Computed values

## BaSrScSbO6 in Cm, #8
PBEsol results
V/N: 13 Å³/atom

## LiAlC2O6 in R-3, #148
PET-OMat-S (machine-learned potential) results
V/N: 9 Å³/atom

## BaSrIn2N2 in Imma, #74
PET-OMAD-S (machine-learned potential) results
V/N: 22 Å³/atom

## PdAu2 in C2/m, #12
PBEsol results
V/N: 16 Å³/atom

## BiAg2GaS4 in I-4, #82
HSE12s results
V/N: 25 Å³/atom

## Mg2GeSiAs4 in I-4, #82
r2SCAN results
V/N: 24 Å³/atom

## Zn3CdTe4 in Amm2, #38
PBEsol results
V/N: 31 Å³/atom

## InGa5Sb6 in R3, #146
r2SCAN results
V/N: 30 Å³/atom

## Pt3Ag in Cmmm, #65
BEEF-vdW results
V/N: 16 Å³/atom
experiment: Pt3Ag (Pm-3m): volume 14.83 Å³/atom (diffraction)

## Ag2Al in Fm-3m, #225
rSCAN results
V/N: 19 Å³/atom

## AlGa2NAs2 in Imm2, #44, +0.75% uniaxial strain along [100]
PBEsol results
V/N: 18 Å³/atom

## LaIn2BiTe4 in P2/m, #10, +1.2% biaxial strain in the (001) plane
HISS results
V/N: 36 Å³/atom

## LiS8 in C2/m, #12
r2SCAN+D3(BJ) results
V/N: 21 Å³/atom

## PdAuIn2 in P-3m1, #164
r2SCAN+D3(BJ)+SOC results
V/N: 21 Å³/atom

## NaTlSe2S in Cm, #8
HSE06 results
V/N: 30 Å³/atom

## V2Co3Ni in Cmmm, at 2.5 GPa
HSE06 results
V/N: 11 Å³/atom

## IrAgIn2 in Pmmm, #47
PBEsol results
V/N: 18 Å³/atom

## Mo3WO12 in P1, #1, -1.5% biaxial strain in the (001) plane
HISS+SOC results
V/N: 13 Å³/atom

## LiBaScAs2 in I-4m2
MACE-MPA-0 (machine-learned potential) results
V/N: 25 Å³/atom

## SrCdS2O8 in R-3, #148
r2SCAN+D4 results
V/N: 12 Å³/atom

## VPd2Au in P4/mmm, #123
rev-vdW-DF2 results
V/N: 15 Å³/atom

## Ag2AlAsS4 in P1, #1, +0.8% biaxial strain in the (001) plane
PBEsol results
V/N: 21 Å³/atom

## La2PtCu in Amm2, #38
PBEsol results
V/N: 24 Å³/atom

## Tl2GeClBr3 in Immm, #71
AM05 results
V/N: 33 Å³/atom

## TaW4Mo in Cmm2
PBEsol results
V/N: 16 Å³/atom

## Mg3Y2Hf in P4/mmm, #123
PBEsol results
V/N: 24 Å³/atom

## Cu3AsSe4 in I-42m, -0.8% uniaxial strain along [001]
HSE06 results
V/N: 22 Å³/atom

## Au3Cu2 in Immm, #71
SevenNet-0 (machine-learned potential) results
remark: doubtful: it relaxed to a cell whose proportions differ from the given one's by over 8%
V/N: 16 Å³/atom

## Nb3MoW in Cmcm, #63
r2SCAN+rVV10+SOC results
V/N: 17 Å³/atom

## Ga7P2N2Sb3 in R3m, #160
PBEsol results
V/N: 21 Å³/atom

## Cd6SSe2Te3 in Pm, #6
PBEsol results
V/N: 30 Å³/atom

## LaRu2Sb2 in I4/mmm, #139
PBEsol results
V/N: 21 Å³/atom